Relaxed structures from a DFT study of interstitial W in Bi2Te3 (R-3m)

They can include metastable forms and reference structures, such as a clean host or a free molecule. Learned potentials proposed many of the starting structures, and made any amorphous part.

A periodic cell (Bi20Te30W, charge +5, atomic moments summing to 1 μB), relaxed in r2SCAN+rVV10 with forces of up to 0.10 eV/Å left:
51
Lattice="-10.9873 3.8061 0 -2.1975 6.3435 -10.4599 -2.1975 -8.8809 -10.4599" pbc="T T T"
Bi -13.136 -0.047 -18.883
Bi -8.722 -0.022 -18.733
Te -13.192 2.51 -17.184
Te -10.964 -1.285 -17.074
Te -6.575 -1.311 -17.043
Te -11 1.284 -14.371
Te -13.149 -2.54 -14.327
Te -8.797 -2.503 -14.315
Te -4.375 -2.445 -14.327
Te -13.107 5.075 -14.32
Te -6.591 1.444 -14.193
Te -8.516 5.029 -14.212
Bi -13.271 -0.025 -12.665
Bi -10.924 3.723 -12.659
Bi -6.584 -3.764 -12.604
Bi -8.946 -0.064 -12.566
Bi -10.99 -3.806 -12.514
Bi -4.27 -0.002 -12.477
Bi -13.061 7.464 -12.509
Bi -6.475 3.943 -12.138
Te -4.406 -5.168 -10.592
Te -6.622 -1.214 -10.577
Te -13.15 2.556 -10.553
Te -8.739 -5.091 -10.493
Te -10.955 6.304 -10.464
Te -10.996 -1.263 -10.446
Te -8.785 2.524 -10.365
Te -2.201 6.328 -10.426
Te -6.527 6.414 -10.359
Te -4.32 2.521 -10.346
Bi -4.415 -2.549 -8.804
Bi -2.246 -6.592 -8.521
Bi -8.907 -2.403 -8.483
Bi -6.634 1.247 -8.451
Bi -2.022 1.291 -8.355
Bi -10.884 1.39 -8.342
Bi -4.364 4.988 -8.296
Bi -8.688 5.067 -8.291
Te -2.371 -3.731 -6.755
Te -4.386 -0.267 -6.743
Te -6.582 -3.757 -6.595
Te -8.807 -0.028 -6.638
Te -6.579 3.698 -6.602
Te -2.149 3.743 -6.601
Te -10.922 3.785 -6.559
W -4.411 -2.728 -5.309
Te -4.359 2.582 -3.864
Te -2.264 -1.396 -3.791
Te -8.741 2.537 -3.763
Bi -2.209 1.312 -2.133
Bi -6.5 1.471 -1.957

A periodic cell (Bi20Te30W, charge +6), relaxed in r2SCAN+rVV10 with forces of up to 0.12 eV/Å left:
51
Lattice="-10.9873 3.8061 0 -2.1975 6.3435 -10.4599 -2.1975 -8.8809 -10.4599" pbc="T T T"
Te -4.398 -2.53 -20.898
Bi -8.817 -0.281 -18.944
Bi -13.181 0.028 -18.782
Te -11.009 -1.308 -17.059
Te -6.633 -1.318 -17.076
Te -13.193 2.554 -17.082
Te -8.871 2.59 -16.937
Te -13.18 -2.516 -14.3
Te -8.787 -2.461 -14.273
Te -4.395 -2.499 -14.322
Te -6.586 1.32 -14.293
Te -11.011 1.305 -14.238
Te -13.164 5.144 -14.21
Te -8.801 5.119 -13.853
Bi -13.28 -0.045 -12.597
Bi -4.501 -0.009 -12.623
Bi -11.013 -3.717 -12.516
Bi -6.596 -3.69 -12.543
Bi -8.824 0.005 -12.511
Bi -11.218 3.703 -12.467
Bi -6.369 3.651 -12.422
Bi -13.079 7.697 -12.432
Te -4.415 -5.129 -10.453
Te -11.011 -1.264 -10.458
Te -6.571 -1.284 -10.485
Te -8.806 -5.003 -10.389
Te -2.243 -1.319 -10.359
Te -4.36 2.487 -10.393
Te -8.754 2.562 -10.403
Te -10.962 6.364 -10.384
Te -6.613 6.36 -10.396
Bi -4.405 -2.764 -8.623
Bi -9.002 -2.556 -8.575
Bi -11.171 1.364 -8.498
Bi -6.613 1.451 -8.526
Bi -1.939 1.451 -8.421
Bi -2.233 -6.373 -8.34
Bi -8.758 5.044 -8.304
Bi -4.339 5.078 -8.346
Te -2.234 -3.827 -6.673
Te -11.007 3.754 -6.626
Te -6.583 3.766 -6.606
Te -2.188 3.795 -6.579
Te -4.439 -0.102 -6.426
Te -8.826 -0.053 -6.329
W -6.624 -1.26 -5.927
Te -2.143 -1.283 -3.782
Te -8.747 2.617 -3.791
Te -4.354 2.586 -3.818
Bi -2.166 1.208 -2.1
Bi -6.519 1.589 -2.017

A periodic cell (Bi20Te30W, charge +3, atomic moments summing to 2.5 μB), relaxed in r2SCAN+rVV10 with forces of up to 0.18 eV/Å left:
51
Lattice="-10.9873 3.8061 0 -2.1975 6.3435 -10.4599 -2.1975 -8.8809 -10.4599" pbc="T T T"
Bi -13.233 -0.047 -19.133
Bi -8.8 0.061 -18.806
Te -11.161 -1.25 -17.176
Te -13.209 2.375 -17.205
Te -6.658 -1.287 -17.085
Te -8.775 2.503 -17.064
W -13.195 0.01 -15.613
Te -8.753 -2.513 -14.289
Te -11.018 1.234 -14.28
Te -13.168 5.124 -14.293
Te -8.783 5.08 -14.292
Te -4.29 -2.518 -14.227
Te -13.174 -2.442 -14.214
Te -6.571 1.29 -14.212
Bi -6.605 -3.886 -12.583
Bi -13.188 7.662 -12.586
Bi -10.909 -3.796 -12.461
Bi -8.709 -0.113 -12.477
Bi -6.614 3.824 -12.497
Bi -11.021 3.855 -12.54
Bi -4.332 0.166 -12.425
Bi -13.169 0.007 -12.323
Te -8.765 -5.072 -10.541
Te -6.593 -1.281 -10.469
Te -4.373 2.533 -10.474
Te -11.001 6.273 -10.548
Te -4.434 -5.093 -10.395
Te -10.971 -1.314 -10.399
Te -8.817 2.539 -10.424
Te -13.166 2.586 -10.377
Te -6.598 6.343 -10.442
Bi -2.29 -6.372 -8.452
Bi -8.854 4.898 -8.47
Bi -8.684 -2.53 -8.389
Bi -6.576 1.239 -8.411
Bi -2.17 1.179 -8.403
Bi -4.475 5.174 -8.406
Bi -4.334 -2.56 -8.303
Bi -10.984 1.195 -8.338
Te -6.616 3.773 -6.684
Te -2.128 3.856 -6.657
Te -2.212 -3.903 -6.613
Te -8.781 -0.071 -6.622
Te -4.401 -0.028 -6.629
Te -11.014 3.722 -6.633
Te -4.402 2.561 -3.875
Te -2.22 -1.223 -3.833
Te -8.776 2.614 -3.842
Bi -6.646 1.267 -2.157
Bi -2.321 1.241 -2.069
Te -0.044 0.031 -0.08

A periodic cell (Bi20Te30W, charge +2, atomic moments summing to 1.7 μB), relaxed in r2SCAN+rVV10 with forces of up to 0.12 eV/Å left:
51
Lattice="-10.9873 3.8061 0 -2.1975 6.3435 -10.4599 -2.1975 -8.8809 -10.4599" pbc="T T T"
Bi -13.162 -0.014 -18.844
Bi -8.799 -0.022 -18.8
Te -11.033 -1.337 -17.08
Te -6.655 -1.339 -17.115
Te -13.21 2.49 -17.115
Te -13.306 -2.602 -14.379
Te -8.805 -2.513 -14.283
Te -4.41 -2.427 -14.294
Te -11.022 1.276 -14.324
Te -6.618 1.345 -14.308
Te -8.825 5.091 -14.286
Te -13.201 5.151 -14.309
Bi -10.97 -3.91 -12.572
Bi -4.431 0.059 -12.58
Bi -11.054 3.791 -12.618
Bi -6.587 -3.674 -12.51
Bi -8.84 0.022 -12.548
Bi -13.262 0.071 -12.525
Bi -6.677 3.797 -12.514
Bi -13.153 7.621 -12.494
Te -2.252 -1.374 -10.588
Te -8.849 -5.074 -10.519
Te -11.05 -1.265 -10.482
Te -6.612 -1.295 -10.533
Te -8.809 2.529 -10.494
Te -4.403 2.547 -10.461
Te -11.001 6.34 -10.525
Te -4.434 -5.03 -10.407
Te -6.627 6.33 -10.409
Te -2.188 6.302 -10.409
Bi -11.069 1.106 -8.52
Bi -4.458 5.014 -8.454
Bi -2.239 -6.4 -8.374
Bi -8.818 -2.566 -8.449
Bi -4.41 -2.609 -8.436
Bi -2.177 1.111 -8.442
Bi -6.652 1.334 -8.431
Bi -8.816 5.103 -8.376
Te -2.248 -3.86 -6.669
Te -6.647 -3.823 -6.663
Te -8.852 -0.049 -6.725
Te -4.462 -0.036 -6.599
Te -11.023 3.696 -6.605
Te -6.653 3.749 -6.646
Te -2.262 3.908 -6.517
W -2.221 1.339 -5.554
Te -2.206 -1.083 -3.799
Te -8.75 2.519 -3.824
Te -4.228 2.484 -3.793
Bi -6.616 1.194 -2.059
Bi -2.165 1.304 -1.879

A periodic cell (Bi20Te30W, charge +2, atomic moments summing to 3.3 μB), relaxed in r2SCAN+rVV10 with forces of up to 0.10 eV/Å left:
51
Lattice="-10.9873 3.8061 0 -2.1975 6.3435 -10.4599 -2.1975 -8.8809 -10.4599" pbc="T T T"
Bi -13.106 -0.003 -18.856
Bi -8.786 -0.003 -18.805
Te -6.637 -1.369 -17.107
Te -10.998 -1.32 -17.073
Te -13.2 2.477 -17.102
Te -13.272 -2.597 -14.28
Te -8.781 -2.518 -14.25
Te -4.395 -2.489 -14.31
Te -11.017 1.269 -14.31
Te -6.629 1.314 -14.31
Te -13.202 5.152 -14.309
Bi -13.241 0.038 -12.569
Bi -4.423 0.049 -12.585
Bi -11.058 3.79 -12.607
Bi -6.723 3.799 -12.561
Bi -10.935 -3.895 -12.517
Bi -6.556 -3.662 -12.464
Bi -8.832 0.012 -12.53
Bi -13.151 7.622 -12.499
Te -8.791 -5.099 -10.478
Te -6.598 -1.293 -10.518
Te -2.243 -1.313 -10.547
Te -8.84 2.543 -10.48
Te -4.463 2.556 -10.537
Te -10.982 6.347 -10.541
Te -4.407 -5.045 -10.4
Te -11.035 -1.273 -10.443
Te -6.649 6.322 -10.416
Te -13.163 10.109 -10.409
Bi -2.273 1.215 -8.645
Bi -11.089 1.106 -8.503
Bi -4.493 5.048 -8.464
Bi -2.229 -6.409 -8.364
Bi -8.805 -2.57 -8.429
Bi -4.4 -2.598 -8.386
Bi -6.711 1.341 -8.449
Bi -8.823 5.129 -8.384
Te -8.858 -0.04 -6.713
Te -4.384 0.032 -6.677
Te -2.244 3.696 -6.728
Te -11.127 3.797 -6.71
Te -6.661 3.751 -6.658
Te -2.252 -3.866 -6.641
Te -6.621 -3.827 -6.642
W -2.228 1.261 -5.299
Te -6.644 -1.24 -3.879
Te -2.21 -1.14 -3.756
Te -4.271 2.504 -3.769
Te -8.772 2.567 -3.839
Bi -6.622 1.195 -2.116
Bi -2.177 1.312 -1.819

A periodic cell (Bi20Te30W), relaxed in r2SCAN+rVV10 with forces of up to 0.16 eV/Å left:
51
Lattice="-10.9873 3.8061 0 -2.1975 6.3435 -10.4599 -2.1975 -8.8809 -10.4599" pbc="T T T"
Bi -13.156 0.038 -18.831
Bi -8.85 -0.009 -18.805
Te -6.611 -1.302 -17.127
Te -13.212 2.512 -17.118
Te -8.861 2.457 -17.089
Te -11.047 -1.292 -16.999
Te -11.026 1.188 -14.354
Te -6.596 1.238 -14.4
Te -13.199 5.2 -14.385
Te -8.776 -2.508 -14.253
Te -4.38 -2.498 -14.262
Te -13.215 -2.526 -14.21
Bi -8.81 0.019 -12.586
Bi -4.411 0.024 -12.601
Bi -11.229 3.686 -12.592
Bi -13.115 7.621 -12.555
Bi -11.011 -3.778 -12.502
Bi -6.573 -3.756 -12.476
Bi -13.19 -0.015 -12.494
Bi -6.382 3.614 -12.511
W -8.799 5.078 -12.283
Te -8.79 2.682 -10.551
Te -10.799 6.285 -10.558
Te -10.976 -1.223 -10.469
Te -6.613 -1.186 -10.479
Te -6.75 6.262 -10.537
Te -4.453 -5.112 -10.417
Te -2.338 -1.327 -10.382
Te -4.222 2.482 -10.363
Te -13.171 10.131 -10.445
Te -8.789 -4.862 -10.288
Bi -4.419 -2.536 -8.453
Bi -2.212 -6.342 -8.434
Bi -8.773 -2.487 -8.373
Bi -11.01 1.317 -8.41
Bi -6.569 1.333 -8.408
Bi -2.124 1.273 -8.442
Bi -4.373 5.049 -8.399
Bi -8.771 5.069 -8.188
Te -2.239 -3.808 -6.717
Te -4.342 0.039 -6.744
Te -2.215 3.793 -6.688
Te -8.811 0.131 -6.64
Te -10.985 3.736 -6.586
Te -6.541 3.791 -6.571
Te -6.524 -1.271 -4.283
Te -2.151 -1.215 -3.819
Te -8.765 2.624 -3.833
Te -4.313 2.608 -3.791
Bi -2.246 1.221 -2.028
Bi -6.566 1.569 -1.991

A periodic cell (Bi20Te30W, charge -1, atomic moments summing to 0.8 μB), relaxed in r2SCAN+rVV10 with forces of up to 0.13 eV/Å left:
51
Lattice="-10.9873 3.8061 0 -2.1975 6.3435 -10.4599 -2.1975 -8.8809 -10.4599" pbc="T T T"
Bi -13.192 -0.041 -18.775
Bi -8.791 0.036 -18.775
Te -11.015 -1.29 -17.059
Te -8.857 2.527 -17.074
Te -13.425 2.65 -17.002
Te -6.477 -1.238 -16.907
W -4.425 -0.097 -15.289
Te -4.33 -2.67 -14.422
Te -13.182 5.065 -14.357
Te -8.778 -2.445 -14.266
Te -6.577 1.383 -14.316
Te -13.173 -2.48 -14.218
Te -10.982 1.356 -14.214
Te -8.766 5.092 -14.137
Bi -10.989 -3.792 -12.536
Bi -6.611 -3.803 -12.538
Bi -8.758 0.041 -12.522
Bi -4.44 0.054 -12.479
Bi -13.192 7.586 -12.462
Bi -13.188 0.066 -12.45
Bi -11.025 3.811 -12.423
Bi -6.559 3.859 -12.387
Te -4.461 -5.031 -10.471
Te -10.986 -1.287 -10.47
Te -13.168 10.064 -10.507
Te -8.765 -5.092 -10.369
Te -6.624 -1.287 -10.361
Te -2.191 -1.338 -10.377
Te -8.812 2.527 -10.352
Te -6.571 6.327 -10.382
Te -11.003 6.357 -10.363
Te -4.361 2.602 -10.305
Bi -2.261 -6.459 -8.566
Bi -4.436 -2.578 -8.355
Bi -8.808 -2.51 -8.369
Bi -4.329 5.01 -8.386
Bi -10.972 1.201 -8.347
Bi -2.181 1.201 -8.33
Bi -6.576 1.26 -8.302
Bi -8.79 5.035 -8.339
Te -2.252 -4.108 -6.623
Te -8.754 -0.076 -6.576
Te -4.399 -0.073 -6.574
Te -10.997 3.686 -6.577
Te -2.207 3.706 -6.609
Te -6.585 3.793 -6.598
Te -4.398 2.561 -3.754
Te -2.175 -1.249 -3.744
Te -8.77 2.516 -3.749
Bi -6.594 1.274 -1.954
Bi -2.192 1.281 -2.012

A periodic cell (Bi20Te30W, charge -1, atomic moments summing to 0.7 μB), relaxed in r2SCAN+rVV10 with forces of up to 0.15 eV/Å left:
51
Lattice="-10.9873 3.8061 0 -2.1975 6.3435 -10.4599 -2.1975 -8.8809 -10.4599" pbc="T T T"
Te -15.371 1.263 -20.889
Bi -13.149 0.044 -18.817
Bi -8.85 0.02 -18.793
Te -6.612 -1.274 -17.114
Te -13.214 2.54 -17.115
Te -8.855 2.512 -17.074
Te -11.026 -1.274 -16.986
Te -11.035 1.226 -14.37
Te -6.629 1.273 -14.447
Te -13.211 5.229 -14.38
Te -8.785 -2.488 -14.25
Te -4.399 -2.455 -14.265
Te -13.209 -2.506 -14.198
Bi -8.818 0.054 -12.606
Bi -4.424 0.064 -12.611
Bi -11.194 3.735 -12.589
Bi -11.011 -3.76 -12.478
Bi -6.582 -3.734 -12.468
Bi -13.191 0.025 -12.498
Bi -6.406 3.623 -12.529
Bi -13.124 7.643 -12.537
W -8.767 5.1 -12.258
Te -10.99 -1.19 -10.485
Te -6.629 -1.158 -10.488
Te -8.772 2.691 -10.52
Te -10.791 6.305 -10.507
Te -6.723 6.276 -10.506
Te -4.452 -5.092 -10.422
Te -2.346 -1.284 -10.416
Te -8.787 -4.845 -10.282
Te -4.23 2.505 -10.314
Bi -4.42 -2.507 -8.462
Bi -2.214 -6.318 -8.433
Bi -8.78 -2.466 -8.383
Bi -6.575 1.35 -8.368
Bi -2.139 1.295 -8.432
Bi -10.991 1.365 -8.406
Bi -4.378 5.056 -8.37
Bi -8.759 5.094 -8.213
Te -2.236 -3.781 -6.728
Te -4.34 0.025 -6.714
Te -2.195 3.799 -6.662
Te -8.83 0.141 -6.619
Te -10.956 3.768 -6.57
Te -6.535 3.798 -6.534
Te -6.565 -1.243 -4.314
Te -2.142 -1.194 -3.804
Te -8.771 2.634 -3.814
Te -4.319 2.626 -3.787
Bi -2.249 1.243 -2.02
Bi -6.577 1.562 -1.982

A periodic cell (Bi20Te30W, charge -2, atomic moments summing to 1.6 μB), relaxed in r2SCAN+rVV10 with forces of up to 0.12 eV/Å left:
51
Lattice="-10.9873 3.8061 0 -2.1975 6.3435 -10.4599 -2.1975 -8.8809 -10.4599" pbc="T T T"
Bi -13.186 0.021 -18.806
Bi -8.79 -0.009 -18.846
Te -10.991 -1.331 -17.113
Te -6.583 -1.292 -17.107
Te -13.172 2.574 -17.104
Te -8.781 -2.484 -14.26
Te -4.384 -2.545 -14.277
Te -6.581 1.345 -14.285
Te -10.963 1.384 -14.302
Te -13.223 5.169 -14.305
Te -13.139 -2.525 -14.243
Bi -4.4 0.01 -12.571
Bi -10.993 3.886 -12.553
Bi -10.986 -3.816 -12.549
Bi -6.628 -3.782 -12.515
Bi -13.167 0.041 -12.526
Bi -8.794 0.038 -12.537
Bi -6.552 3.854 -12.516
Bi -13.189 7.622 -12.497
Te -6.611 -1.35 -10.586
Te -2.206 -8.866 -10.451
Te -4.389 -5.048 -10.466
Te -10.971 -1.286 -10.489
Te -13.152 2.561 -10.524
Te -8.801 2.602 -10.505
Te -4.358 2.56 -10.502
Te -8.783 -4.996 -10.364
Te -6.517 6.307 -10.396
Te -10.978 6.377 -10.426
Bi -4.402 -2.58 -8.493
Bi -10.949 1.249 -8.487
Bi -2.185 -6.346 -8.431
Bi -8.763 -2.505 -8.406
Bi -6.534 1.182 -8.449
Bi -2.165 1.272 -8.383
Bi -8.781 5.008 -8.42
Bi -4.381 5.062 -8.315
Te -6.592 -3.803 -6.661
Te -2.22 -3.801 -6.73
Te -10.982 3.72 -6.667
Te -4.401 -0.051 -6.625
Te -2.189 3.731 -6.604
Te -8.784 0.019 -6.534
Te -6.667 3.935 -6.444
W -6.575 1.352 -5.601
Te -4.511 2.485 -4.006
Te -8.545 2.393 -3.889
Te -2.142 -1.219 -3.792
Te -6.517 -0.963 -3.811
Bi -2.196 1.277 -2.073
Bi -6.509 1.393 -1.865

A periodic cell (Bi20Te30W, charge +6), relaxed in r2SCAN+rVV10:
51
Lattice="-10.9873 3.8061 0 -2.1975 6.3435 -10.4599 -2.1975 -8.8809 -10.4599" pbc="T T T"
Bi -8.771 -0.112 -18.78
Bi -13.096 -0.01 -18.813
Te -10.996 -1.359 -17.088
Te -6.532 -1.326 -17.099
Te -13.14 2.527 -17.131
Te -8.807 2.479 -17.095
Te -8.758 -2.47 -14.372
Te -4.358 -2.532 -14.38
Te -6.578 1.372 -14.379
Te -13.182 5.074 -14.403
Te -13.153 -2.529 -14.281
Te -11.003 1.299 -14.349
Bi -4.507 -0.027 -12.728
Bi -13.065 7.537 -12.703
Bi -6.608 -3.719 -12.626
Bi -13.206 -0.005 -12.559
Bi -8.781 0.043 -12.646
Bi -11.186 3.721 -12.604
Bi -10.911 -3.583 -12.476
Bi -6.421 3.789 -12.51
Te -6.594 -1.351 -10.639
Te -10.938 -1.289 -10.552
Te -8.779 2.585 -10.55
Te -4.322 2.568 -10.586
Te -4.404 -5.095 -10.462
Te -2.224 -1.258 -10.485
Te -8.727 -4.994 -10.412
Te -10.974 6.327 -10.399
Te -6.528 6.332 -10.394
Bi -6.579 1.339 -8.859
Bi -4.48 -2.816 -8.564
Bi -2.148 -6.388 -8.465
Bi -11.158 1.413 -8.54
Bi -8.728 -2.613 -8.379
Bi -2.072 1.401 -8.362
Bi -8.806 5.055 -8.449
Bi -4.202 5.121 -8.423
Te -2.226 -3.832 -6.769
Te -6.559 3.531 -6.772
Te -10.999 3.768 -6.67
Te -8.824 0.055 -6.612
Te -4.498 0.055 -6.586
Te -2.132 3.811 -6.616
W -6.671 0.938 -5.417
Te -2.11 -1.276 -3.907
Te -4.474 2.448 -3.862
Te -6.582 -1.116 -3.773
Te -8.476 2.464 -3.813
Bi -2.104 1.136 -2.129
Bi -6.431 1.421 -1.737
Te -10.959 3.783 -0.058

A periodic cell (Bi20Te30W, charge +3, atomic moments summing to 2.5 μB), relaxed in r2SCAN+rVV10 with forces of up to 0.18 eV/Å left:
51
Lattice="-10.9873 3.8061 0 -2.1975 6.3435 -10.4599 -2.1975 -8.8809 -10.4599" pbc="T T T"
Bi -13.265 -0.05 -18.936
Bi -8.679 -0.009 -18.866
Te -11.003 -1.371 -17.174
Te -6.59 -1.327 -17.07
Te -13.208 2.435 -17.1
Te -8.777 2.464 -17.112
Te -8.86 -2.613 -14.289
Te -4.378 -2.536 -14.255
Te -10.97 1.333 -14.313
Te -6.595 1.27 -14.317
Te -13.203 5.12 -14.314
Te -13.02 -2.577 -14.221
Bi -8.832 0.046 -12.562
Bi -6.659 3.794 -12.631
Bi -11.001 3.851 -12.598
Bi -6.513 -3.939 -12.518
Bi -4.42 -0.001 -12.534
Bi -13.127 0.143 -12.476
Bi -13.303 7.575 -12.542
Bi -10.946 -3.801 -12.275
Te -8.82 2.467 -10.552
Te -6.563 6.335 -10.551
Te -4.394 -5.098 -10.504
Te -6.627 -1.286 -10.462
Te -13.169 2.512 -10.518
Te -4.401 2.525 -10.479
Te -11.016 6.361 -10.533
Te -8.753 -5.133 -10.403
Te -10.979 -1.227 -10.39
Te -2.229 6.318 -10.402
Bi -8.816 5.019 -8.619
Bi -6.666 1.073 -8.514
Bi -2.281 1.348 -8.454
Bi -8.797 -2.619 -8.359
Bi -4.382 -2.581 -8.438
Bi -10.971 1.174 -8.415
Bi -4.397 5.116 -8.364
Bi -2.15 -6.373 -8.317
Te -8.816 -0.076 -6.654
Te -4.425 -0.05 -6.721
Te -10.968 3.818 -6.665
Te -6.705 3.769 -6.704
Te -2.246 3.759 -6.654
Te -2.217 -3.841 -6.644
W -8.794 5.062 -5.338
Te -2.222 -1.263 -3.872
Te -6.586 -1.202 -3.861
Te -4.34 2.528 -3.848
Te -8.772 2.687 -3.735
Bi -2.199 1.176 -2.121
Bi -6.51 1.264 -2.032

A periodic cell (Bi20Te30W), relaxed in r2SCAN+rVV10 with forces of up to 0.17 eV/Å left:
51
Lattice="-10.9873 3.8061 0 -2.1975 6.3435 -10.4599 -2.1975 -8.8809 -10.4599" pbc="T T T"
Bi -13.231 0.028 -18.87
Bi -8.787 0.039 -18.878
Te -6.564 -1.259 -17.211
Te -11.034 -1.16 -17.105
Te -13.204 2.451 -17.049
Te -8.766 2.499 -17.041
Te -8.756 -2.559 -14.756
Te -13.228 -2.439 -14.395
Te -4.368 -2.502 -14.292
Te -10.981 1.336 -14.295
Te -6.535 1.316 -14.257
Te -8.791 5.083 -14.259
Te -13.23 5.067 -14.214
Bi -11.255 -3.949 -12.601
Bi -13.134 -0.017 -12.571
Bi -6.405 -4.011 -12.516
Bi -4.462 -0.07 -12.501
Bi -8.785 0.276 -12.453
Bi -11.028 3.815 -12.503
Bi -6.59 3.833 -12.484
Bi -13.207 7.576 -12.493
W -8.826 -2.555 -12.294
Te -8.813 -4.952 -10.557
Te -10.825 -1.349 -10.567
Te -6.77 -1.376 -10.547
Te -2.205 -1.312 -10.453
Te -10.994 6.368 -10.465
Te -6.637 6.404 -10.481
Te -4.246 -5.153 -10.366
Te -4.471 2.476 -10.423
Te -2.358 6.263 -10.383
Te -8.808 2.73 -10.291
Bi -4.44 5.047 -8.461
Bi -2.15 -6.36 -8.442
Bi -4.395 -2.587 -8.401
Bi -2.228 1.242 -8.443
Bi -10.975 1.283 -8.386
Bi -8.795 5.1 -8.37
Bi -6.669 1.235 -8.346
Bi -8.794 -2.569 -8.199
Te -2.231 -3.838 -6.696
Te -4.429 -0.056 -6.67
Te -11.034 3.753 -6.662
Te -2.258 3.78 -6.725
Te -8.869 -0.048 -6.553
Te -6.68 3.699 -6.631
Te -8.847 2.434 -3.9
Te -4.414 2.484 -3.937
Te -2.198 -1.251 -3.802
Bi -6.63 1.268 -2.132
Bi -2.235 1.269 -2.133

A periodic cell (Bi20Te30W, charge -1, atomic moments summing to 0.8 μB), relaxed in r2SCAN+rVV10 with forces of up to 0.14 eV/Å left:
51
Lattice="-10.9873 3.8061 0 -2.1975 6.3435 -10.4599 -2.1975 -8.8809 -10.4599" pbc="T T T"
Bi -13.186 -0.004 -18.859
Bi -8.82 -0.049 -18.841
Te -6.627 -1.565 -17.09
Te -11.029 -1.282 -17.087
Te -13.133 2.475 -17.092
Te -8.775 2.457 -17.076
W -6.593 -3.895 -15.259
Te -4.349 -2.537 -14.426
Te -8.766 -2.423 -14.31
Te -13.147 -2.459 -14.249
Te -10.946 1.279 -14.173
Te -6.559 1.276 -14.222
Te -13.132 5.057 -14.227
Te -8.754 5.073 -14.244
Bi -10.977 -3.775 -12.544
Bi -6.7 -3.729 -12.472
Bi -4.38 -0.054 -12.491
Bi -13.237 0.023 -12.461
Bi -6.549 3.8 -12.493
Bi -13.154 7.622 -12.544
Bi -8.757 0.064 -12.406
Bi -10.965 3.802 -12.447
Te -4.345 2.444 -10.518
Te -6.614 6.371 -10.494
Te -13.157 10.118 -10.481
Te -8.806 -5.124 -10.38
Te -4.389 -5.14 -10.442
Te -10.993 -1.292 -10.369
Te -13.164 2.545 -10.396
Te -8.739 2.514 -10.395
Te -10.913 6.298 -10.381
Te -6.524 -1.187 -10.334
Bi -4.44 4.951 -8.564
Bi -2.166 -6.412 -8.375
Bi -4.362 -2.616 -8.371
Bi -10.959 1.222 -8.357
Bi -6.499 1.198 -8.411
Bi -8.767 -2.544 -8.347
Bi -2.166 1.229 -8.335
Bi -8.755 5.103 -8.321
Te -2.195 -3.932 -6.606
Te -4.365 -0.126 -6.649
Te -8.755 -0.021 -6.62
Te -10.987 3.773 -6.616
Te -2.429 3.913 -6.531
Te -6.45 3.845 -6.448
Te -4.298 2.381 -4.004
Te -2.138 -1.24 -3.778
Te -8.736 2.617 -3.825
Bi -6.563 1.254 -2.121
Bi -2.176 1.327 -2.028

A periodic cell (Bi20Te30W, charge -1, atomic moments summing to 0.7 μB), relaxed in r2SCAN+rVV10 with forces of up to 0.15 eV/Å left:
51
Lattice="-10.9873 3.8061 0 -2.1975 6.3435 -10.4599 -2.1975 -8.8809 -10.4599" pbc="T T T"
Bi -8.788 -0.038 -18.843
Bi -13.166 -0.008 -18.688
Te -6.605 -1.296 -17.141
Te -10.945 -1.296 -17.008
Te -13.237 2.506 -17.008
Te -13.232 5.008 -14.367
Te -13.178 -2.457 -14.296
Te -8.723 -2.47 -14.273
Te -10.99 1.3 -14.258
Te -6.593 1.326 -14.274
Te -4.429 -2.524 -14.215
Bi -11.018 3.842 -12.597
Bi -6.626 3.846 -12.603
Bi -13.404 7.523 -12.603
Bi -6.656 -3.849 -12.498
Bi -10.983 -3.533 -12.472
Bi -13.219 0.025 -12.499
Bi -4.404 0.001 -12.502
Bi -8.781 0.053 -12.493
Te -8.933 -5.16 -10.526
Te -2.208 -1.218 -10.485
Te -8.831 2.622 -10.492
Te -10.984 6.478 -10.54
Te -4.399 -5.101 -10.445
Te -6.657 -1.314 -10.431
Te -4.547 2.49 -10.42
Te -10.994 -1.063 -10.292
Te -6.44 6.282 -10.336
Bi -6.625 1.268 -8.466
Bi -4.347 5.081 -8.452
Bi -2.173 -6.322 -8.382
Bi -8.861 -2.546 -8.353
Bi -4.42 -2.537 -8.444
Bi -10.985 1.305 -8.379
Bi -2.208 1.333 -8.41
Bi -8.787 5.129 -8.382
Te -6.621 -3.841 -6.666
Te -2.237 -3.835 -6.666
Te -4.439 -0.001 -6.731
Te -6.548 3.808 -6.734
Te -8.861 -0.064 -6.619
Te -2.181 3.751 -6.587
Te -11.031 3.921 -6.617
Te -8.767 2.533 -4.33
Te -6.633 -1.282 -3.973
Te -2.238 -1.137 -3.936
Te -4.355 2.594 -3.821
Bi -6.415 1.08 -2.077
Bi -2.147 1.277 -2.099
W -8.781 2.548 -1.816
Te -10.804 3.751 -0.073

A periodic cell (Bi20Te30W, charge +2, atomic moments summing to 1.7 μB), relaxed in r2SCAN+rVV10:
51
Lattice="-10.9873 3.8061 0 -2.1975 6.3435 -10.4599 -2.1975 -8.8809 -10.4599" pbc="T T T"
Bi -13.18 -0.03 -18.886
Bi -8.756 -0.025 -18.852
Te -13.234 2.503 -17.163
Te -11.001 -1.272 -17.097
Te -6.622 -1.327 -17.099
Te -13.194 -2.556 -14.3
Te -8.81 -2.482 -14.297
Te -4.397 -2.478 -14.301
Te -11.007 1.298 -14.331
Te -13.154 5.087 -14.296
Te -6.562 1.402 -14.213
Te -8.656 5.069 -14.231
Bi -6.609 -3.772 -12.584
Bi -13.249 -0.022 -12.623
Bi -11.002 3.741 -12.583
Bi -11.018 -3.797 -12.507
Bi -8.891 -0.011 -12.542
Bi -4.326 0.015 -12.463
Bi -13.143 7.523 -12.524
Bi -6.575 3.869 -12.322
Te -4.421 -5.156 -10.576
Te -8.776 -5.095 -10.486
Te -10.986 -1.284 -10.456
Te -6.634 -1.247 -10.532
Te -13.17 2.519 -10.54
Te -11.017 6.335 -10.48
Te -8.83 2.532 -10.393
Te -4.377 2.492 -10.4
Te -2.237 6.342 -10.449
Te -6.59 6.405 -10.359
Bi -4.434 -2.625 -8.607
Bi -2.278 -6.481 -8.485
Bi -6.686 1.229 -8.469
Bi -8.857 -2.47 -8.411
Bi -2.122 1.257 -8.391
Bi -10.999 1.309 -8.35
Bi -4.404 5.021 -8.347
Bi -8.751 5.075 -8.315
Te -2.351 -3.825 -6.697
Te -4.45 -0.154 -6.718
Te -6.558 -3.756 -6.591
Te -8.847 -0.036 -6.639
Te -6.616 3.723 -6.637
Te -2.201 3.73 -6.636
Te -10.992 3.753 -6.605
W -4.408 -2.548 -5.24
Te -2.26 -1.342 -3.883
Te -8.766 2.552 -3.774
Te -4.389 2.58 -3.834
Bi -2.255 1.273 -2.084
Bi -6.538 1.386 -1.991
